Calculated properties

Task: estimate the r2SCAN meta-GGA result for SrCdCu2As2 (space group P-3m1).
Answer: volume 19.8 Å³ per atom

Q: What does HSE06 hybrid DFT give for Cs2HfBr5I (space group I4mm) (ε_biax = -1% in the (110) plane)?
A: The volume is 39.6 Å³ per atom.

Q: What does r2SCAN meta-GGA give for Sc2SbS (space group Pmmn)?
A: The volume is 21.9 Å³ per atom.

Q: What does DFT (PBEsol) give for W4MoN5 (space group P-6m2)?
A: The volume is 10.1 Å³ per atom.

Q: What does optB88-vdW give for Ta2W5 (space group R-3m)?
A: The volume is 16.6 Å³ per atom.

Task: estimate the MACE-MPA-0 (machine-learned potential) result for U2PdC2 (space group I4/mmm).
Answer: volume 15.3 Å³ per atom

Task: estimate the PET-OMat-S (machine-learned potential) result for Ta2CrSi2C5 (space group P3m1).
Answer: volume 12.2 Å³ per atom

Q: What does HSE06 hybrid DFT give for Ba4PtAg (space group C2/m)?
A: The volume is 50.2 Å³ per atom.

In the lab, C2H5NO2 (P32) at ambient pressure shows a volume of 7.80 Å³/atom (173 K, diffraction).
Q: What does rVV10 give for γ-glycine (C2H5NO2) (under 1 GPa pressure)?
A: The volume is 7.5 Å³ per atom.

Measurements on unstrained B (R-3m) find a volume of 7.32 Å³/atom (diffraction).
Task: estimate the DFT (PBEsol) result for α-B (space group R-3m) (uniaxial [11-20] strain of -0.8%).
Answer: volume 7.1 Å³ per atom

Q: What does r2SCAN+D3(BJ) give for Hf2VS2Se4 (space group P-3m1)?
A: The volume is 22.7 Å³ per atom.

Task: estimate the r2SCAN meta-GGA result for Mg3NbIr4 (space group I41/amd).
Answer: volume 15.0 Å³ per atom

When SrSi2 (I41/amd) is measured, the volume is 22.63 Å³/atom (diffraction).
Q: What does PET-MAD-S 1.6 (machine-learned potential) give for α-ThSi2-type SrSi2?
A: The volume is 23.0 Å³ per atom.

Q: What does HSE06 hybrid DFT give for Cs2SnBrCl3I2 (space group Amm2)?
A: The volume is 40.0 Å³ per atom.

Task: estimate the SCAN+rVV10 result for Ti6PtIn (space group Pm-3) (at 3 GPa).
Answer: volume 16.2 Å³ per atom

Q: What does PET-OMat-S (machine-learned potential) give for Sc4PSeS2 (space group P2/m)?
A: The volume is 18.8 Å³ per atom.

Q: What does PET-OMAD-S (machine-learned potential) give for PbSnSTe (space group P2/m)?
A: The volume is 28.3 Å³ per atom.

Q: What does MACE-MPA-0 (machine-learned potential) give for Mg2SnS4 (space group P-3m1)?
A: The volume is 22.3 Å³ per atom.

Q: What does DFT-LDA give for CdHfN2 (space group I41/amd)?
A: The volume is 12.2 Å³ per atom.

Q: What does r2SCAN meta-GGA give for HfV2SiC4 (space group P3m1)?
A: The volume is 12.1 Å³ per atom.

Q: What does HSE06 hybrid DFT give for K2LiRhF6 (space group Fm-3m)?
A: The volume is 13.2 Å³ per atom.

Task: estimate the DFT (PBEsol) result for VFeCoSi (space group P4222).
Answer: volume 10.9 Å³ per atom

Q: What does SevenNet-l3i5 (machine-learned potential) give for Pd7Ge3Si (space group P-6m2)?
A: The volume is 15.8 Å³ per atom.

Task: estimate the vdW-DF-cx result for IrNi2Si4 (space group R-3m).
Answer: volume 13.6 Å³ per atom

In the lab, PbO2 (P42/mnm) at ambient pressure shows a volume of 13.87 Å³/atom (diffraction).
Task: estimate the PET-OMAD-S (machine-learned potential) result for fluorite-type PbO2 (under 3 GPa pressure).
Answer: volume 12.5 Å³ per atom

Task: estimate the PET-OMat-S (machine-learned potential) result for Ti2BN (space group Cmcm) (uniaxial [010] strain of -1.5%).
Answer: volume 10.1 Å³ per atom

Q: What does PET-OMat-S (machine-learned potential) give for W2Nb3Ni (space group Pmmm)?
A: The volume is 16.7 Å³ per atom.

As measured, unstrained Ba3Nb2O8 (R-3m) has a volume of 17.29 Å³/atom (diffraction).
Task: estimate the DFT (PBEsol) result for palmierite-type Ba3Nb2O8 (ε_biax = +1% in the (0001) plane).
Answer: volume 17.2 Å³ per atom

Q: What does r2SCAN meta-GGA give for VAg3 (space group P63/mmc)?
A: The volume is 17.2 Å³ per atom.

In experiments on CaSnO3 (R-3), the volume is 13.29 Å³/atom (diffraction).
Q: What does DFT (PBEsol) give for CaSnO3 (space group R-3)?
A: The volume is 13.4 Å³ per atom.

Task: estimate the MACE-MPA-0 (machine-learned potential) result for HfTi7N8O4 (space group Imm2).
Answer: volume 14.8 Å³ per atom

Q: What does HSE06 hybrid DFT give for Mg2C (space group Fm-3m) (-1% uniaxial strain along [111])?
A: The volume is 13.1 Å³ per atom.